| Formula | Space group | System | Functional | Remark | Result | expt. |
|---|---|---|---|---|---|---|
| zincblende aluminum antimonide | - | - | r²SCAN+D3 | - | electronic permittivity 10.1 | electronic permittivity = 10.2 (cubic) |
| L12 TaRh3 | Pm-3m | - | revPBE | - | volume 14.9 Å³ per atom | volume = 14.38 Å³/atom (diffraction) |
| rock-salt SrSe | Fm-3m | - | r²SCAN+rVV10 | - | calculated band gap 2.59 eV | optical gap = 3.73 eV (NaCl type, 300 K, absorption edge) |
| magnesium plumbide (Mg2Pb) | Fm-3m | - | r²SCAN+D3 | - | formation energy -0.17 eV per atom | formation enthalpy = -12.6 kcal/mol, or -0.182 eV/atom |
| ZrIr | Pm-3m | on the r2SCAN structure | RPA | from hcp Zr | formation energy -0.82 eV per atom | - |
| BIBO (bismuth triborate) | - | - | DFT-PBE | it relaxed far from the starting structure | lattice constant a 6.887 Å; lattice constant b 5.577 Å; lattice constant c 6.697 Å; cell angle β 105.04 degrees | a = 7.116, b = 4.993, c = 6.508 Å (monoclinic, crystal structure from earlier work, on the paper's own axes) |
| A15 V3Si | Pm-3n | - | BLYP | - | isotropic shear modulus 32.4 GPa; isotropic Young's modulus 91.7 GPa; isotropic Poisson's ratio 0.414; elastic constant C11 199 GPa; elastic constant C12 166 GPa; elastic constant C13 166 GPa | Young's modulus = 213 GPa (ultrasonic), Poisson's ratio = 0.298, C11 = 233.6 GPa (single crystal, 77 K, ultrasonic), C12 = 151 GPa (single crystal, 77 K, ultrasonic) |
| trirutile zinc antimonate | - | - | HSE06+D3 | - | volume 11.1 Å³ per atom | volume = 11.19 Å³/atom (diffraction) |
| diiron arsenide (Fe2As) | P4/nmm | - | PBE+D3 | - | bulk modulus 164 GPa | bulk modulus = 168.6 GPa (high-pressure synchrotron X-ray diffraction) |
| YCrO4 | I41/amd | - | revPBE+D3 | D3 may have made this false | formation energy -2.61 eV per atom | - |
| double perovskite cesium sodium iron chloride | - | - | HSEsol | - | calculated band gap 3.10 eV | band gap = 2.07 eV |
| Cs2ZnGe3S8 | P21/c | lattice parameters and atomic positions from r2SCAN+rVV10 | G₀W₀@r²SCAN, plus r²SCAN's shift by spin-orbit coupling | it relaxed far from the starting structure | calculated band gap 3.92 eV | Cs2ZnGe3S8 (phase not stated): band gap = 3.32 eV |
| arsenic triiodide (AsI3) | R-3 | - | PBE0 | - | volume 48.4 Å³ per atom | volume = 40.19 Å³/atom (diffraction) |
| Co3Sn2S2 | R-3m | - | OFR2 | - | volume 15.2 Å³ per atom | volume = 15.54 Å³/atom (diffraction) |
| rhodium(III) sulfide (Rh2S3) | Pbcn | r2SCAN-optimized structure | r²SCANh | - | calculated band gap 1.04 eV | band gap = 0.8 eV (300 K, thermal activation) |
| SbSBr | Pnma | - | DFT-r2SCAN | - | cohesive energy 2.77 eV per atom | - |